Compound & Space group & Case & Theory & Result & lab value \\
\hline
tellurium–germanium defect in 2-micron-thick silicon with a doping level of 1.2e15/cm³ & - & - & drift-diffusion with capture rates from HSE06-corrected PBE levels and PBE couplings & log10(J$_{dark}$) -19.0 A/cm² & - \\
NaInSi2O6 & C2/c & - & r²SCAN & ΔE$_f$ -2.64 eV atom⁻¹ & - \\
Sc$_3$BTe & No. 221 & - & r2SCAN+rVV10 & ΔE$_f$ -0.67 eV atom⁻¹ & - \\
ZnInAlSe4 & R3m & - & r2SCAN+rVV10 & magnetization M 0.00 μB/atom & - \\
Pb$_2$Pd$_2$Ge & No. 36 & - & r²SCAN & magnetization M 0.00 μB/atom & - \\
NbTaO$_2$N$_2$ & No. 2 & - & r²SCAN & ε$_∞$ (r2SCAN) 8.67 & - \\
CsAu5Sn4 & P-3m1 & (0001) surface, another cut & GGA-PBE & surface energy γ 0.36 J/m^2 & - \\
MgO$_2$H$_2$ & No. 166 & - & r2SCAN+rVV10 & average volume per atom 8.2 Å^3/atom & MgO2H2 (P-3m1): volume = 8.15 Å³/atom (diffraction) \\
BiCaCsF$_6$ & No. 11 & - & GGA-PBE & ΔE$_f$ -2.97 eV atom⁻¹ & - \\
Zn$_3$Y$_2$Gd & No. 164 & - & r²SCAN & magnetization M 1.36 μB/atom & - \\
LaTlTe$_4$ & No. 125 & - & r2SCAN+rVV10 & ΔE$_f$ -0.91 eV atom⁻¹ & - \\
Sc4O4SeS & P-3m1 & - & HSE & computed VBM–CBM gap 2.11 eV & - \\